Calculated properties

We ran r2SCAN meta-GGA on CoNi2B3 (Amm2) and found that its volume per atom is 7.8 Å³ per atom. When Hf2TiCrN4 (P2/m) (+1.5% biaxial strain in the (100) plane) is calculated with MACE-MPA-0 (machine-learned potential), the volume per atom is 10.6 Å³ per atom. Experimentally, unstrained BN (F-43m) has a volume of 5.91 Å³/atom (diffraction). We ran GFN1-xTB (tight binding) on boron nitride (No. 42) (-3.6% isotropic strain within the (010) plane) and found that its volume per atom is 8.7 Å³ per atom. When Ti2IrPdSi4 (Pm) is calculated with MACE-MPA-0 (machine-learned potential), the volume per atom is 14.2 Å³ per atom. When Fe<sub>15</sub>Cr<sub>2</sub>Sm<sub>2</sub> (No. 166) is calculated with DFT (PBE), the volume per atom is 13.2 Å³ per atom. Measurements on unstrained V3O5 (C2/c) find a volume of 10.17 Å³/atom (diffraction). When high-temperature trivanadium pentoxide (-2% isotropic strain within the (001) plane) is calculated with DFT (PBEsol), the volume per atom is 9.7 Å³ per atom. When TiZrSr<sub>2</sub>O<sub>6</sub> (No. 38) (at p = 2 GPa) is calculated with rigid-ion Morse (force field) (remark: doubtful), the volume per atom is 13.2 Å³ per atom. We ran DFT (PBE) on AlGa<sub>5</sub>N<sub>5</sub>P (No. 8) (-0.5% [010] uniaxial strain) and found that its volume per atom is 12.9 Å³ per atom. When PtVTe<sub>4</sub> (No. 10) (+1.5% isotropic strain within the (100) plane) is calculated with PBE+D3(BJ), the volume per atom is 24.9 Å³ per atom. When SnGeTe<sub>2</sub> (No. 166) is calculated with DFT (PBE), the volume per atom is 30.5 Å³ per atom. We ran PET-OMat-S (machine-learned potential) on GaZr<sub>2</sub>Hf (No. 225) and found that its volume per atom is 20.6 Å³ per atom. When ZrIn<sub>2</sub>N<sub>2</sub>S<sub>2</sub> (No. 187) (at p = 4 GPa) is calculated with DFT (PBE), the volume per atom is 17.5 Å³ per atom. When Se<sub>5</sub>S (No. 1) (-1% [001] uniaxial strain) is calculated with PET-OMat-S+D3(BJ) (machine-learned potential), the volume per atom is 24.8 Å³ per atom. We ran rigid-ion Morse (force field) on ZnCa<sub>4</sub>O<sub>5</sub> (No. 139) (+0.8% [001] uniaxial strain) and found that its volume per atom is 13.0 Å³ per atom. We ran DFT (PBEsol) on Cd<sub>2</sub>SSe (No. 156) and found that its volume per atom is 26.5 Å³ per atom. When MoWN<sub>2</sub>Br<sub>2</sub> (No. 187) (at p = 5 GPa) is calculated with DFT-LDA, the volume per atom is 13.4 Å³ per atom. We ran PBEsol+D3(BJ) on Zn<sub>2</sub>SSe (No. 156) and found that its volume per atom is 20.2 Å³ per atom. When AlCo<sub>8</sub>Mo<sub>3</sub> (No. 160) is calculated with DFT (PBE), the volume per atom is 12.1 Å³ per atom. When Ag<sub>3</sub>Ca<sub>3</sub>P<sub>2</sub>As (No. 174) (-3% [1-100] uniaxial strain) is calculated with DFT (PBEsol), the volume per atom is 19.3 Å³ per atom. As measured, unstrained GeO2 (P42/mnm) has a volume of 9.23 Å³/atom (diffraction). When rutile GeO2 (P42/mnm) (+1% biaxial strain in the (001) plane) is calculated with DFT (PBE), the volume per atom is 9.9 Å³ per atom. We ran MACE-MPA-0 (machine-learned potential) on ZnCu<sub>2</sub>O<sub>4</sub> (No. 88) and found that its volume per atom is 10.7 Å³ per atom. We ran MEAM (force field) on Co<sub>3</sub>Mn (No. 123) (-1% isotropic strain within the (001) plane) and found that its volume per atom is 11.2 Å³ per atom. We ran DFT (PBE) on Co2CrFe3O8 (R-3m) and found that its volume per atom is 10.4 Å³ per atom. We ran Stillinger-Weber (force field) on HgCdSTe (No. 156) (+2% isotropic strain within the (0001) plane) and found that its volume per atom is 29.8 Å³ per atom. We ran PET-MAD-S 1.6 (machine-learned potential) on ZnCdMg<sub>2</sub>Se<sub>4</sub> (No. 6) (+1% [100] uniaxial strain) and found that its volume per atom is 26.1 Å³ per atom. In experiments on KTe2O6 (C2/m), the volume is 14.34 Å³/atom (diffraction). We ran MACE-MPA-0 (machine-learned potential) on KTe2O6 (Fd-3m) and found that its volume per atom is 16.1 Å³ per atom. We ran DFT (PBE) on Ni<sub>2</sub>CoIrSi<sub>4</sub> (No. 6) (+1.2% isotropic strain within the (001) plane) and found that its volume per atom is 12.9 Å³ per atom. When SnCoLa<sub>2</sub>O<sub>6</sub> (No. 123) (at p = 9 GPa) is calculated with DFT (PBEsol), the volume per atom is 11.7 Å³ per atom. When Pb2CGe (P3m1) is calculated with DFT (PBE), the volume per atom is 23.8 Å³ per atom. We ran r2SCAN meta-GGA on Ti<sub>2</sub>LaKO<sub>6</sub> (No. 38) (at p = 2 GPa) (remark: doubtful) and found that its volume per atom is 11.8 Å³ per atom. In experiments on unstrained SiO2 (P3221), the volume is 12.55 Å³/atom (diffraction). When SiO2 (Fddd) (+1.2% uniaxial strain along [001]) is calculated with non-SCC DFTB (tight binding), the volume per atom is 13.1 Å³ per atom. We ran DFT (PBEsol) on RuFeCr<sub>2</sub>N (No. 123) and found that its volume per atom is 10.4 Å³ per atom.